DFT results

Task: estimate the DFT-HSE06 result for Sc4SnSe2S (#74).
Answer: mean atomic volume 21 Å³ per atom

Q: What does r2SCAN+D3(BJ) give for Ca4In2O (I41/amd)?
A: The mean atomic volume is 23 Å³ per atom.

Q: What does DFT-r2SCAN give for Ba3CaTeSe3 (#38)?
A: The mean atomic volume is 36 Å³ per atom.

Q: What does PET-OMat-S (machine-learned potential) give for Ir4Co8NiPt (C2)?
A: The mean atomic volume is 12 Å³ per atom.

Experiment gives CrPt3 (Pm-3m) a volume of 14.52 Å³/atom (diffraction).
Task: estimate the DFT (LDA) result for L12 CrPt3 (#221).
Answer: mean atomic volume 14 Å³ per atom

Q: What does PET-OMAD-S+D3(BJ) (machine-learned potential) give for Zn5CdBe2S4Te4 (Cm)?
A: The mean atomic volume is 22 Å³ per atom.

Q: What does DFT-PBEsol give for Sc6IrSb2 (#189)?
A: The mean atomic volume is 22 Å³ per atom.

Q: What does SevenNet-l3i5 (machine-learned potential) give for Cd2OS (#122)?
A: The mean atomic volume is 21 Å³ per atom.

Q: What does DFT-HSE06 give for In2Ga2Al2AsSb5 (#1)?
A: The mean atomic volume is 30 Å³ per atom.

Experimentally, TiO2 (P42/mnm) has a volume of 10.39 Å³/atom (300 K, diffraction).
Task: estimate the DFT-r2SCAN result for TiO2-II (Pbcn).
Answer: mean atomic volume 10 Å³ per atom

Task: estimate the DFT-PBEsol result for In4GaN5 (I4/m).
Answer: mean atomic volume 12 Å³ per atom

Q: What does DFT-r2SCAN give for Sr2YScAg2S2Se4 (#12)?
A: The mean atomic volume is 24 Å³ per atom.

Q: What does DFT-r2SCAN give for GeSiO4 (#14)?
A: The mean atomic volume is 9 Å³ per atom.

Q: What does PET-OMAD-S (machine-learned potential) give for BaSrSnGe (C2)?
A: The mean atomic volume is 33 Å³ per atom.

Task: estimate the PET-OMAD-S (machine-learned potential) result for CdMgZnS3 (Pm).
Answer: mean atomic volume 22 Å³ per atom

Task: estimate the DFT-PBEsol result for Be2HgZn3S6 (C2).
Answer: mean atomic volume 18 Å³ per atom

Q: What does DFT-r2SCAN give for V2MoWPd8 (I4/mmm)?
A: The mean atomic volume is 15 Å³ per atom.

Task: estimate the DFT-r2SCAN result for Ta10Ge7 (#162).
Answer: mean atomic volume 16 Å³ per atom

Q: What does DFT (LDA) give for Co2WSi2 (#69)?
A: The mean atomic volume is 12 Å³ per atom.

Q: What does DFT-PBEsol give for MgCd4O5 (I-4)?
A: The mean atomic volume is 15 Å³ per atom.

Task: estimate the PET-OMat-S (machine-learned potential) result for FePt3Ni3 (R3m).
Answer: mean atomic volume 13 Å³ per atom

Task: estimate the r2SCAN+rVV10 result for Zr8MoWGe6 (#121).
Answer: mean atomic volume 18 Å³ per atom

Task: estimate the r2SCAN+D3(BJ) result for Zn3SSeTe (#44).
Answer: mean atomic volume 23 Å³ per atom

Task: estimate the PET-MAD-S 1.6 (machine-learned potential) result for Ba6Mg6As5PH6 (#157).
Answer: mean atomic volume 22 Å³ per atom

Task: estimate the SCAN result for Y2Ag2ZrTiS8 (#12).
Answer: mean atomic volume 23 Å³ per atom

Task: estimate the r2SCAN+rVV10 result for Pt3AgCu8 (#12).
Answer: mean atomic volume 13 Å³ per atom

Task: estimate the r2SCAN+SOC result for Ir2ZnAl (#123).
Answer: mean atomic volume 13 Å³ per atom

Q: What does SevenNet-l3i5 (machine-learned potential) give for Pb2RuBiO6 (#14) (remark: not the ground state)?
A: The mean atomic volume is 15 Å³ per atom.

As measured, PdSi (Pnma) has a volume of 14.51 Å³/atom (diffraction).
Q: What does rMS-RPBEl give for orthorhombic palladium monosilicide?
A: The mean atomic volume is 15 Å³ per atom.

As measured, Y2C (R-3m) has a volume of 22.71 Å³/atom (diffraction).
Task: estimate the MACE-MPA-0 (machine-learned potential) result for Y2C (P-3m1).
Answer: mean atomic volume 24 Å³ per atom

Measurements on BaMgGe (P4/nmm) find a volume of 28.42 Å³/atom (diffraction).
Task: estimate the HSE12 result for BaMgGe (#129).
Answer: mean atomic volume 29 Å³ per atom

Q: What does DFT-r2SCAN give for Ti2Ru4Ni2Al3Si (#107)?
A: The mean atomic volume is 13 Å³ per atom.